{"formula": "Sc₄HfAl₂(0001) slab", "sg": "R-3m, No. 166", "case": "7.3 Å thick film", "xc": "optB88-vdW", "density of states within about 0.2 eV of the Fermi energy [states/eV per atom]": 1.639}
{"formula": "Y3ScC2Se2", "sg": "P3m1", "xc": "DFT-PBEsol", "remark": "without LO-TO splitting", "highest Γ-point phonon frequency [1/cm]": 530}
{"formula": "alpha-uranium trioxide(10-10) slab", "sg": "P-3m1, No. 164", "case": "9.8 Å thick film", "xc": "DFT-PBEsol", "E_vac − E_VBM [eV]": 7.3}
{"formula": "Mg₂CrMn₃S₈", "sg": "R-3m, No. 166", "case": "As incorporated on the S sublattice (next to 1 Mg and 3 Mn), on 1 of 16 sublattice sites", "xc": "r2SCAN+rVV10", "density of states within about 0.4 eV of the Fermi energy [states/eV per atom]": 0.286, "spin polarization P close to the Fermi level [%]": 99.81, "total spin moment per cell [μ_B]": 29, "maximum local spin moment [μ_B]": 3.988}
{"formula": "CrMo₃B₄", "sg": "Cm, No. 8", "xc": "DFT (r2SCAN)", "density of states within about 0.4 eV of the Fermi energy [states/eV per atom]": 0.484, "mixing enthalpy with respect to Cmcm CrB and Cmcm MoB [meV atom⁻¹]": 30.35}
{"formula": "ferroelectric RbH2PO4", "sg": "Fdd2", "case": "neutral Rb vacancy, 32-atom cell", "xc": "DFT (r2SCAN)", "calculated maximum bandgap in the neighbourhood of the Fermi energy [eV]": 5.784, "calculated occupied-unoccupied gap [eV]": 0.000}
{"formula": "LaAlTa₂O₈", "sg": "Cm, No. 8", "case": "neutral vacancy on the Ta sublattice (site 2 of 2), 48-atom host supercell", "xc": "DFT (r2SCAN)", "total spin moment per cell [μ_B]": 1, "maximum local spin moment [μ_B]": 0.517}
{"formula": "TiNbFe4", "sg": "F-43m", "xc": "DFT-PBEsol", "density of states within about 0.4 eV of the Fermi energy [states/eV per atom]": 1.308, "spin polarization P close to the Fermi level [%]": -9.50, "maximum local spin moment [μ_B]": 1.019}
{"formula": "BaZn2GeSi", "sg": "I4mm", "xc": "DFT-PBEsol", "density of states within about 0.4 eV of the Fermi energy [states/eV per atom]": 0.192}
{"formula": "RhCo", "sg": "I41/amd", "case": "(100) surface, 7.2 Å film", "xc": "DFT (r2SCAN)", "magnetic moment per atom [μB/atom]": 1.6}
{"formula": "Pb₃SSe₂", "sg": "P2₁/m, No. 11", "case": "neutral vacancy on the Pb sublattice (next to 3 S and 3 Se), 24-site supercell, all Δμ = 0 relative to the elemental phases", "xc": "SevenNet-l3i5 (machine-learned potential)", "E_f [eV]": 1.6}
{"formula": "CaTi₂WO₈(100) slab", "sg": "C2/m, No. 12", "case": "10.5 Å thick film", "xc": "hybrid DFT (HSE06)", "E_vac − E_VBM [eV]": 7.8}
{"formula": "Hf₂MoGa₅", "sg": "I4/mmm, No. 139", "case": "neutral vacancy on the Ga sublattice (next to 8 Ga and 4 Hf), 32-atom host supercell", "xc": "DFT (r2SCAN)", "density of states within about 0.4 eV of the Fermi energy [states/eV per atom]": 0.448}
{"formula": "Al2PBi", "sg": "I-42d", "xc": "rSCAN", "mean atomic volume [Å3/atom]": 26}
{"formula": "HfNb₂IrO₈", "sg": "Cmmm, No. 65", "xc": "DFT-PBEsol", "incompressibility [GPa]": 250}
{"formula": "MgPb₂SSe₂", "sg": "Imm2, No. 44", "case": "In incorporated on the Pb sublattice (site 2 of 2), x_In = 10%", "xc": "hybrid DFT (HSE06)", "calculated maximum bandgap in the neighbourhood of the Fermi energy [eV]": 0.575, "calculated occupied-unoccupied gap [eV]": 0.000}
{"formula": "Fe₆SiGe₂(10-10) slab", "sg": "P-62m, No. 189", "case": "16.7 Å thick film", "xc": "HSEsol", "density of states within about 0.2 eV of the Fermi energy [states/eV per atom]": 0.358, "spin polarization P close to the Fermi level [%]": -31.52, "maximum local spin moment [μ_B]": 3.029}
{"formula": "Ba2TiSnO6", "sg": "Fm-3m", "case": "neutral Cu interstitial, 30-atom cell, from the pure elements", "xc": "DFT-PBEsol", "remark": "doubtful", "E_f [eV]": 5.3}
{"formula": "ScCrW₄", "sg": "Cm, No. 8", "xc": "hybrid DFT (HSE06)", "calculated bandgap [eV]": 0.0}
{"formula": "CaZrO₃ (calcium zirconate)", "sg": "Cmcm, No. 63", "xc": "hybrid DFT (HSE06)", "calculated E_g (direct) [eV]": 4.810}
{"formula": "IrGe₄", "sg": "P3₁21, No. 152", "case": "Pd incorporated on the Ge sublattice (site 1 of 3), on 1 of 24 sublattice sites", "xc": "MACE-MPA-0 (machine-learned potential)", "energy of substitution [eV]": -0.3}
{"formula": "GeAs₂Te₄", "sg": "R-3m, No. 166", "case": "2D sheet, layer number N = 1", "xc": "r2SCAN+rVV10", "E_vac − E_VBM [eV]": 4.8}
{"formula": "Cs3RbCd2Pb2", "sg": "Pm", "case": "In substituting for Pb (site 2 of 2), 1 in 8", "xc": "HISS", "total spin moment per cell [μ_B]": 1, "maximum local spin moment [μ_B]": 0.148}
{"formula": "wurtzite CdTe", "sg": "P63mc", "case": "(10-10) surface, 4.0 Å film", "experiment": "CdTe (P63mc): band gap 1.47 eV (film, UV-Vis absorption)", "xc": "r2SCAN+rVV10", "calculated bandgap [eV]": 2.1}
{"formula": "AgTaO₃ (silver tantalate)", "sg": "P4/mbm, No. 127", "case": "(101) face, 4.8 Å thick film", "xc": "DFT-PBEsol", "surface energy per unit area [J m-2]": 0.6}
{"formula": "HgGa₄As₄S", "sg": "Cm, No. 8", "case": "neutral vacancy on the Ga sublattice (site 3 of 4), 30-atom host supercell", "xc": "hybrid DFT (HSE06)", "calculated maximum bandgap in the neighbourhood of the Fermi energy [eV]": 0.406, "calculated occupied-unoccupied gap [eV]": 0.000}
{"formula": "LaZn₂GaAl", "case": "(100)-oriented film, ~10 Å slab cut parallel to {100} of the tetragonal parent structure, with Sn occupying the outermost Al sites", "xc": "DFT (r2SCAN)", "calculated bandgap [eV]": 0.0}
{"formula": "Hg₅Se₂Te₃", "sg": "I-4m2, No. 119", "xc": "PET-MAD-S 1.6 (machine-learned potential)", "remark": "without LO-TO splitting", "highest Γ-point phonon frequency [1/cm]": 146}
{"formula": "LaTl₅Te₄", "sg": "C2/m, No. 12", "xc": "DFT-PBEsol", "mean atomic volume [Å3/atom]": 36}
{"formula": "Cs₂CaCd₂S₄(010) slab", "sg": "C2/m, No. 12", "case": "8.4 Å thick film", "xc": "HSE12", "E_vac − E_VBM [eV]": 5.0}
{"formula": "YbCeSe₃(110) slab", "sg": "Cmcm, No. 63", "case": "11.4 Å thick film", "xc": "DFT-PBEsol", "remark": "doubtful", "density of states within about 0.2 eV of the Fermi energy [states/eV per atom]": 4.561}
{"formula": "Na₄NpO₅", "sg": "I4/m, No. 87", "xc": "PBEsol+U", "magnetic moment per atom [μB/atom]": 0.1}